Formula & Symmetry & Case & Method & Remark & Calculated band gap [eV] & lab value \\
\hline
orthorhombic NiLaRbO$_{3}$ & Imm2 & at 2 GPa & LAK & - & 1.14 & - \\
cubic Ta$_{2}$LiCsO$_{6}$ & Fm$\bar{3}$m & - & PBE & - & 2.14 & - \\
tetragonal Hf$_{2}$SrBaO$_{6}$ & P4/mmm & +1% uniaxial strain along [010] & PBE & - & 3.57 & - \\
orthorhombic NbZr$_{2}$VSi$_{4}$ & Pmm2 & - & LAK & - & 0.00 & - \\
rhombohedral Cd$_{5}$S$_{3}$Se$_{2}$ & R3m & - & PBEsol & - & 0.55 & - \\
hexagonal AlY$_{2}$ScO$_{6}$ & P$\bar{6}$m2 & - & PBE & - & 3.14 & - \\
monoclinic RhRu$_{5}$ & C2/m & +2.4% biaxial strain in the (001) plane, other dimensions held & r2SCAN & - & 0.00 & - \\
rhombohedral NiCdTe$_{2}$ & R$\bar{3}$m & - & PBE & - & 0.00 & - \\
rhombohedral NiBrI & R3m & +1% biaxial strain in the (0001) plane & rev-vdW-DF2 & - & 0.26 & - \\
monoclinic Ti$_{3}$HfO$_{8}$ & Cm & +3.6% biaxial strain in the (001) plane & HSE06 & - & 3.47 & - \\
tetragonal ZnMgO$_{2}$ & P$\bar{4}$m2 & +5.4% shear strain between [100] and [001] & LDA & - & 1.96 & ZnMgO2 (alloy, P63mc): band gap 4.5 eV (film) \\
trigonal AlCo$_{3}$ & P$\bar{3}$m1 & - & r2SCAN & not the ground state & 0.00 & - \\
orthorhombic ZrHfSiGe & Pmma & - & PBE & - & 0.00 & - \\
rhombohedral AsAlO$_{3}$ & R3m & at 3 GPa & HSE06@PBE & - & 5.39 & - \\
trigonal MoSTe & P$\bar{3}$m1 & - & r2SCAN+rVV10 & doubtful: the gap is so narrow that the bands may be crossed or inverted & 0.10 & - \\
hexagonal ZnMg$_{2}$O$_{3}$ & P$\bar{6}$m2 & - & PBE & - & 1.84 & - \\
orthorhombic GeSiO$_{4}$ & Cmmm & - & GLLB-SC & - & 5.37 & - \\
C15 NbCr2 & Fd-3m & +2% biaxial strain in the (111) plane, other dimensions held & LDA (VWN) & - & 0.00 & - \\
rhombohedral SnMgCTe & R3m & - & rSCAN & - & 0.00 & - \\
orthorhombic SiGe$_{7}$ & Pmm2 & +2.25% shear strain between [100] and [010] & GFN1-xTB (tight binding) & doubtful: so small a gap may close between the k-points & 0.04 & - \\
rhombohedral Sc$_{2}$O$_{3}$ & R3m & at 4 GPa & LAK & - & 3.58 & Sc2O3 (cubic, Ia-3) at ambient pressure: band gap 6.0 eV \\
InTeCl & P63mc & - & r2SCAN+rVV10 & - & 0.90 & - \\
BiAlO3 & R3m & - & HSE06@PBE & - & 4.10 & - \\
tetragonal Zn$_{2}$MgO$_{3}$ & I$\bar{4}$m2 & +2.4% biaxial strain in the (001) plane, other dimensions held & HSE06 & - & 3.03 & Zn2MgO3 (alloy, P63mc): band gap 3.99 eV (film, optical transmission) \\